[DFT (LDA)] monoclinic GeSi₁₁ in C2, No. 5: volume = 20 Å³ per atom
[rev-vdW-DF2] orthorhombic ordered Sn₀.₅Ge₀.₅S in Pmc2₁, No. 26: volume = 23 Å³ per atom
[MACE-MPA-0 (machine-learned potential)] trigonal Cd₃Mg₃S₅Se in P3m1, No. 156: volume = 25 Å³ per atom
[DFT (PBE)] ZrSnSe4 in P-4m2: volume = 26 Å³ per atom
[PET-OMAD-S+D3(BJ) (machine-learned potential)] monoclinic ordered In₀.₅Ga₁.₅O₃ in Cm, No. 8, biaxial ε∥ = +0.5%, (001) plane: volume = 11 Å³ per atom
[DFT (PBEsol)] monoclinic WMo₂GeSi₅ in Cm, No. 8, under uniaxial strain of -3.6% in the [010] direction: volume = 13 Å³ per atom
[DFT (PBE)] orthorhombic K₂NaGaP₂ in Ibam, No. 72, under uniaxial strain of -1.5% in the [010] direction: volume = 26 Å³ per atom [experiment: unstrained K2NaGaP2 (Ibam): volume = 25.56 Å³/atom (diffraction)]
[PBE+D3(BJ)] monoclinic ordered Zr₀.₅Ti₀.₅Se₂ in P2/m, No. 10, biaxial ε∥ = +1%, (100) plane: volume = 23 Å³ per atom [experiment: unstrained Zr0.5Ti0.5Se2 (P2/m): volume = 23.13 Å³/atom (diffraction)]